First-principles data

Task: estimate the DFT (PBE) result for awaruite (FeNi3) ((001)-plane biaxial strain: +2%, cell clamped out of plane).
Answer: net spin moment 1.2 μB/atom
Experimentally, unstrained FeNi3 (Cu3Au type, Pm-3m) has a saturation moment per atom of 1.2 μB (0 K, ordered state).

Q: What does rSCAN give for trigonal In3NSb2 (P3m1, No. 156)?
A: The calculated band-gap energy is 0.0 eV.

Q: What does SevenNet-l3i5 (machine-learned potential) give for hexagonal Zn3PAs (P-6m2, No. 187) (remark: without LO-TO splitting)?
A: The highest optical phonon frequency at Γ is 321 cm^-1.

Task: estimate the DFT (PBEsol) result for quartz-type germanium dioxide (ε_biax = +3% in the (0001) plane) (remark: without LO-TO splitting).
Answer: highest optical phonon frequency at Γ 908 cm^-1
When unstrained GeO2 (P3121) is measured, the highest zone-centre phonon is 960 cm⁻¹ (Raman).

Task: estimate the DFT (PBE) result for rhombohedral Ge2SiC (R3m, No. 160).
Answer: volume per atom 16 Å³ per atom

Task: estimate the MACE-MPA-0 (machine-learned potential) result for trigonal CoFeO2 (P3m1, No. 156) (uniaxially strained by +1.5% along [0001]).
Answer: energy relative to the unstrained structure 1.658 meV/atom and longitudinal stress in uniaxial tension (+) or compression (−) 3.389 GPa

Q: What does PBE+D3(BJ) give for hexagonal ReMoP2Cl2 (P-6m2, No. 187) (pressure: 4 GPa)?
A: The cell parameter a is 2.956 Å, the c is 12.38 Å, the calculated density is 7.354 g cm⁻³, the mean distance to the closest neighbouring atom is 2.484 Å, the shortest P–neighbor distance in the first coordination shell is 2.446 Å and the longest P–neighbour distance in the first coordination sphere is 2.446 Å.

Q: What does DFT-LDA give for matlockite (PbFCl) (P4/nmm)?
A: The volume per atom is 19 Å³ per atom.
Measurements on it find a volume of 20.31 Å³/atom (diffraction).

Q: What does DFT (PBEsol) give for orthorhombic barium titanium sulfide (Amm2, No. 38)?
A: The calculated density is 4.285 g cm⁻³, the mean distance to the closest neighbouring atom is 2.516 Å, the cell parameter a is 4.756 Å, the lattice constant b is 6.759 Å, the c is 6.784 Å and the mean first-shell distance ⟨R⟩ for the S site is 2.338 Å.

Task: estimate the PBE+U result for hexagonal Sn4Lu3EuLi4 (P63mc, No. 186).
Answer: volume per atom 23 Å³ per atom

Q: What does AM05 give for orthorhombic hafnium monosilicide (Cmmm, No. 65) (constrained to the TiSi lattice)?
A: The ⟨vF⟩ is 6.953 10⁵ m/s.

Q: What does PET-MAD-S 1.6 (machine-learned potential) give for Si5C3Ge2 (I-4m2)?
A: The E_form is 0.2 eV atom⁻¹.

Task: estimate the CHGNet 0.3.0 (machine-learned potential) result for tetragonal Fe4Mn (I4/mmm, No. 139) ((001)-plane biaxial strain: +2%, cell clamped out of plane).
Answer: energy relative to the unstrained structure 4.913 meV/atom and average in-plane stress (tensile positive) 3.508 GPa

Q: What does DFT (PBE) give for cubic GaSc3C (Pm-3m, No. 221) (remark: doubtful)?
A: The density of electronic states g(E) within roughly 0.2 eV on either side of the Fermi level is 0.158 states/eV per atom.

Q: What does PBE+D3(BJ) give for Ca2CdSnF8 (P4mm)?
A: The calculated density is 4.253 g cm⁻³, the mean distance to the closest neighbouring atom is 2.239 Å, the cell parameter a is 4.344 Å, the c is 9.588 Å and the average Cd-site bond length (5 nearest neighbors) is 2.177 Å.

Task: estimate the EAM (force field) result for face-centered cubic cobalt.
Answer: bulk modulus B0 176 GPa
As measured, Co (Fm-3m) has a bulk modulus of 182 GPa (300 K).